TiCo2Ni in P4/mmm, +0.8% biaxial strain in the (100) plane by DFT (PBEsol) => average volume per atom 11 Å3/atom
ordered Ge0.5Si0.5C in P-6m2, uniaxial [0001] strain of +0.5% by PBE+D3(BJ) => average electron effective mass 0.40 m₀
Ga4N3As in P3m1 by DFT (PBEsol) => density of states N(E) averaged over approximately EF ± 0.2 eV 0.162 states/eV per atom
NbReSTe3 in P3m1 by LAK (remark: doubtful: it includes the strain energy of another functional's geometry) => E_f -0.2 eV per atom
AlBN2 in P-6m2 by PBE+D3(BJ) => lattice constant a 2.868 Å, unit cell dimension c 6.827 Å, density 2.247 g cm⁻³, average nearest-neighbor distance ⟨dNN⟩ 1.656 Å
Ag6InSn in P4/mmm by PET-OMat-S (machine-learned potential) => G_Hill 13.04 GPa, Hill Young's modulus EH 36.97 GPa, elastic constant C11 81.83 GPa, elastic constant C12 70.04 GPa, elastic constant C13 71.57 GPa, elastic constant C33 80.81 GPa
Sn3V2O8, nanosheet by DFT (PBEsol) => average electron effective mass 1.25 m₀
Bi2Sb2S3Te3 in Cm by HSE06@PBE => calculated bandgap energy 0.4 eV
zirconium tetrabromide in P2/c, in the unit cell of ZrCl4 by GLLB-SC (remark: doubtful: the result may have an error that comes from the set-up or the analysis) => average electron effective mass 1.20 m₀
KBe2BO3F2 in R-3c, uniaxial [0001] strain of +2.4% by HSE06+D3(BJ) => calculated bandgap energy 7.9 eV; vs lab value: unstrained KBe2BO3F2 (R32): optical gap = 9.7 eV (7 K, lowest)
GaBAs2 in R3m by DFT (PBEsol) => average volume per atom 18 Å3/atom
TiTaO4 in Cmmm by DFT (PBE) => total magnetic moment per atom 0.1 μB per atom
PbTi2SnO6 in P4/mmm, external pressure of 6 GPa by DFT (PBEsol) => calculated bandgap energy 1.2 eV
ordered AlAs0.5Sb0.5 in P3m1 by DFT (PBEsol) => density 3.999 g cm⁻³, average nearest-neighbor distance ⟨dNN⟩ 2.521 Å, lattice constant a 4.176 Å, unit cell dimension c 6.891 Å, average distance from the Al site to its 4 nearest neighbors 2.569 Å
Pb2TiNbO6 in P4/mmm, -1.5% (001) biaxial strain by MACE-MPA-0 (machine-learned potential) => average volume per atom 13 Å3/atom
TiSiTe2 in Pmm2 by rev-vdW-DF2 => average volume per atom 25 Å3/atom